Computed values

At the DFT (PBEsol) level, monoclinic Sr2ScTaO6 in P2_1/c (remark: without LO-TO splitting) shows a maximum zone-center phonon frequency (no LO-TO splitting) of 816 cm⁻¹.

According to DFT (PBEsol), tetragonal TbAsO4 in I4_1/amd (remark: without LO-TO splitting) has a maximum zone-center phonon frequency (no LO-TO splitting) of 859 cm⁻¹. When it is measured, the highest zone-centre phonon is 888 cm⁻¹ (polarised Raman).

At the DFT (r2SCAN) level, rhombohedral NaTlMg2F6 in R3 (remark: without LO-TO splitting) shows a maximum zone-center phonon frequency (no LO-TO splitting) of 481 cm⁻¹.

At the DFT (r2SCAN) level, trigonal CaMgAsH in P3m1 (remark: without LO-TO splitting) shows a maximum zone-center phonon frequency (no LO-TO splitting) of 1157 cm⁻¹.

At the DFT (r2SCAN) level, orthorhombic RbNaMg2F6 in Pmc2_1 (remark: without LO-TO splitting) shows a maximum zone-center phonon frequency (no LO-TO splitting) of 545 cm⁻¹.

According to DFT (PBEsol), rhombohedral NaVO3 in R-3 (remark: without LO-TO splitting) has a maximum zone-center phonon frequency (no LO-TO splitting) of 827 cm⁻¹.

According to DFT (r2SCAN), Na2Pb2Te3 in R-3m (remark: without LO-TO splitting) has a maximum zone-center phonon frequency (no LO-TO splitting) of 182 cm⁻¹.

According to DFT (r2SCAN), orthorhombic Na8(HPO4)(PO4)2 in Pmn2_1 (remark: without LO-TO splitting) has a maximum zone-center phonon frequency (no LO-TO splitting) of 3638 cm⁻¹.

According to r2SCAN+rVV10, KTaSiS5 in P1 (remark: without LO-TO splitting) has a maximum zone-center phonon frequency (no LO-TO splitting) of 571 cm⁻¹.

According to DFT (r2SCAN), bromargyrite (AgBr) (remark: without LO-TO splitting) has a maximum zone-center phonon frequency (no LO-TO splitting) of 83 cm⁻¹. As measured, AgBr (Fm-3m) has a highest zone-centre phonon of 79 cm⁻¹ (290 K, far-infrared reflection).

At the DFT (r2SCAN) level, tetragonal Rb2MgSiO4 in I-4 (remark: without LO-TO splitting) shows a maximum zone-center phonon frequency (no LO-TO splitting) of 922 cm⁻¹.

According to DFT (r2SCAN), LiLa2CuO4 in P4/mmm (remark: without LO-TO splitting) has a maximum zone-center phonon frequency (no LO-TO splitting) of 723 cm⁻¹.

According to DFT (r2SCAN), cubic K2ZrWO6 in Fm-3m (remark: without LO-TO splitting) has a maximum zone-center phonon frequency (no LO-TO splitting) of 912 cm⁻¹.

According to DFT (r2SCAN), monoclinic K2YScO4 in P2/c (remark: without LO-TO splitting) has a maximum zone-center phonon frequency (no LO-TO splitting) of 529 cm⁻¹.

At the DFT (r2SCAN) level, trigonal SrLa4Ti4O15 in P3c1 (remark: without LO-TO splitting) shows a maximum zone-center phonon frequency (no LO-TO splitting) of 785 cm⁻¹.

According to DFT (r2SCAN), trigonal LiScMgSb2 in P3m1 (remark: without LO-TO splitting) has a maximum zone-center phonon frequency (no LO-TO splitting) of 332 cm⁻¹.